Computed values

Within DFT-PBEsol, GeSi₃ [Pmc2₁, no. 26] is found to have a formation energy of 0.02 eV per atom.
Within DFT-PBEsol, a neutral Si interstitial in GeSi5 [Imm2] (30-atom cell, Si-rich) is found to have a formation energy of 3.30 eV.
FeSO4F [C2/c] was studied in DFT-r2SCAN (remark: not the ground state), where its largest spin moment on one atom equals 3.997 μB. Experiment gives it an ordered moment of 4.32 μB (for Fe, 2 K, neutron powder diffraction).
SiGe [C2/m, no. 12] was studied in DFT-PBE, where its theoretical widest gap near the Fermi level equals 0.535 eV and its theoretical gap between filled and empty levels equals 0.535 eV. In experiments on Si0.5Ge0.5 (alloy, amorphous), the optical gap is 1.43 eV (film, hydrogenated a-Si,Ge:H, about 50 at.% Ge, magnetron sputtered, Tauc plot).